Calculated properties

DFT-LDA run on Hf3W3Mo2N8 in Pm finished: enthalpy of formation = -1.19 eV atom⁻¹
PBE+SOC run on tetragonal NaPb in P4/mmm, No. 123, (110) surface, film thickness 4.8 Å finished: work function = 2.62 eV
vdW-DF-C09 run on rhombohedral Sb2SeTe2 in R3m, No. 160, ultrathin sheet, thickness 1 layer (remark: doubtful) finished: VBM depth below vacuum = 5.75 eV
PBE+D3(BJ) run on 1T-VTe2 in P-3m1, No. 164 finished: enthalpy of formation = -0.30 eV atom⁻¹
LAK run on ferroelectric LiNbO3 finished: volume per atom = 11.0 Å^3/atom [experiment: volume 10.63 Å³/atom (293 K, diffraction)]
optB88-vdW run on rhombohedral TiZrNTe2 in R3m, No. 160, ultrathin sheet, thickness 1 layer finished: calculated bandgap = 0.00 eV
DFT (r2SCAN) run on monoclinic KO3Cl, (010) surface, film thickness 8.4 Å finished: VBM depth below vacuum = 6.93 eV
PBE+D3(BJ) run on monoclinic BiSbSeTe2 in C2/m, No. 12, ultrathin sheet, thickness 1 layer finished: average nearest-neighbor distance = 2.984 Å, out-of-plane distance between the outermost atoms = 7.193 Å, unit-cell parameter a = 4.215 Å, unit-cell parameter b = 7.314 Å
DFT-LDA run on orthorhombic FeS2 finished: unit-cell parameter a = 4.348 Å, unit-cell parameter b = 5.309 Å, c-axis lattice parameter = 3.327 Å [experiment: a = 4.445, b = 5.425, c = 3.386 Å (diffraction, on the paper's own axes)]
DFT (r2SCAN) run on MnTe in Cmc21, neutral Mn-on-Te antisite, 32-atom cell finished: cell spin magnetic moment = 3 μ_B, maximum atom-resolved spin moment = 4.473 μ_B
DFT-LDA run on trigonal InGa2Al3N6 in P31m, No. 157 finished: alloy formation enthalpy from the P3m1 parent compounds GaAlN2 and InAlN2 = -7.425 meV/atom
DFT (PBEsol) run on orthorhombic MnIrSi in Pnma, No. 62 finished: density of states N(E) averaged over approximately EF ± 0.4 eV = 0.595 states/eV per atom, spin polarization near the Fermi level = -18.93 %, maximum atom-resolved spin moment = 3.088 μ_B [experiment: ordered moment 3.8 μB (for Mn, non-collinear cycloidal magnetic structure, neutron scattering)]